At the HSE06 + SOC level, n-type carriers in tetragonal In2SiTe in I-42d, #122 shows an absolute Seebeck coefficient S(T = 900 K) at doping level N = 1e+18 cm⁻³ of -406 μV/K, an absolute Seebeck coefficient S(T = 900 K) at doping level N = 1e+19 cm⁻³ of -257 μV/K and an absolute Seebeck coefficient S(T = 900 K) at doping level N = 1e+20 cm⁻³ of -188 μV/K. According to DFT-r2SCAN, wülfingite (Zn(OH)2) has a cell volume per atom of 10.5 Å3/atom. When it is measured, the volume is 10.66 Å³/atom (120 K, diffraction). According to DFT-r2SCAN, rhombohedral Mg3Ga2Se6 in R3, #146 (remark: signs depend on the cell's orientation) has a second-order NLO tensor element d11 of 15.0 pm/V, a second-order NLO tensor element d33 of 14.2 pm/V, a second-order NLO tensor element d31 of -3.78 pm/V and a second-order NLO tensor element d22 of -0.01 pm/V. According to DFT-HSE06, n-type carriers in M'-type TbTaO4 has an absolute Seebeck coefficient S(T = 900 K) at doping level N = 1e+18 cm⁻³ of -764 μV/K, an absolute Seebeck coefficient S(T = 900 K) at doping level N = 1e+19 cm⁻³ of -566 μV/K, an absolute Seebeck coefficient S(T = 900 K) at doping level N = 1e+20 cm⁻³ of -368 μV/K and an absolute Seebeck coefficient S(T = 900 K) at doping level N = 1e+21 cm⁻³ of -180 μV/K. According to HSE06 + SOC, holes in Cu2CdSiTe2Se2 in Fmm2 has an absolute Seebeck coefficient S(T = 900 K) at doping level N = 1e+18 cm⁻³ of 650 μV/K, an absolute Seebeck coefficient S(T = 900 K) at doping level N = 1e+19 cm⁻³ of 462 μV/K, an absolute Seebeck coefficient S(T = 900 K) at doping level N = 1e+20 cm⁻³ of 281 μV/K and an absolute Seebeck coefficient S(T = 900 K) at doping level N = 1e+21 cm⁻³ of 136 μV/K. At the DFT-r2SCAN level, beta-Ca2SiO4 in P21/c, #14 shows a mean on-site force constant Φ_ii of Ca of 129 N/m, a mean on-site force constant Φ_ii of Si of 754 N/m and a mean on-site force constant Φ_ii of O of 264 N/m. According to DFT-r2SCAN, Sb 3d in hexagonal Sb2Te in P-3m1, #164 (reference: antimony, in space group 166) has an electron binding energy with the Fermi level taken as zero of 528.43 eV, a core-level shift (CLS) of 0.23 eV, an initial-state contribution to the core-level shift of 0.10 eV and a relaxation contribution to the binding energy shift of 0.13 eV. At the HSE06 + SOC level, p-type conduction in monoclinic Pd2GeO6 in C2/m, #12 shows a peak relaxation-time-normalized power factor at 300 K of 18 ×10¹⁰ W/(m K² s), a peak relaxation-time-normalized power factor at 600 K of 32 ×10¹⁰ W/(m K² s) and a peak relaxation-time-normalized power factor at 900 K of 37 ×10¹⁰ W/(m K² s). At the DFT-r2SCAN level, rhombohedral Ca3MoO6 in R-3, #148 shows a highest polar LO phonon frequency of 731 cm⁻¹. According to DFT-HSE06, Sb 3d5/2 in cubic AgSbO3 in Fd-3m, #227 has an E_B measured from E_VBM of 525.30 eV. According to r2SCAN+rVV10 and r2SCAN, orthorhombic BaSrMgBi2 in Cmc21, #36 has an average longitudinal optical (LO) phonon energy of 15 meV. According to r2SCAN+rVV10, orthorhombic Sr2GaAlSe5 in Cmc21, #36 (at 300 K) has a κ_L along a in a single 100 nm grain of 2.0 W m-1 K-1, a phonon thermal conductivity in the b direction inside one 100 nm grain of 0.58 W m-1 K-1 and a c-axis lattice thermal conductivity of a single 100 nm grain of 0.74 W m-1 K-1. According to DFT-r2SCAN, rhombohedral PdTiF6 in R-3, #148 has a vibrational free energy at 50 K of 53 meV/atom, a vibrational free energy at 100 K of 51 meV/atom, a vibrational free energy at 200 K of 38 meV/atom, a vibrational free energy at 298 K of 17 meV/atom, a vibrational free energy at 600 K of -87 meV/atom and a vibrational free energy at 1000 K of -281 meV/atom. At the DFT-HSE06 level, orthorhombic Sr2LaTa3O11 in Immm, #71 shows an electronic dielectric constant of 3.93, a refractive index of 1.98, a birefringence magnitude of 0.080, a reflectance in the transparent region below the gap of 0.108 and an electronic polarizability α_e of 28.7 Å³ per formula unit. At the DFT-r2SCAN level, orthorhombic ScNiGe in Pnma, #62 shows a Sc rms displacement from equilibrium along a, ⟨u_a²⟩^(1/2), at 298 K of 0.073 Å, an rms displacement u_rms of Sc along [010] at T = 298 K of 0.080 Å, a root-mean-square displacement of scandium along the c axis at 298 K of 0.078 Å, a Ni rms displacement from equilibrium along a, ⟨u_a²⟩^(1/2), at 298 K of 0.097 Å, an rms displacement u_rms of Ni along [010] at T = 298 K of 0.075 Å and a root-mean-square displacement of nickel along the c axis at 298 K of 0.075 Å. According to DFT-r2SCAN, orthorhombic Li5AlO4 in Pmmn, #59 has a Fröhlich α (electrons) of 2.27, an electron polaron binding energy of 199 meV, a m*_pol (electron) of 0.92 m₀ and an average longitudinal optical (LO) phonon energy of 85 meV.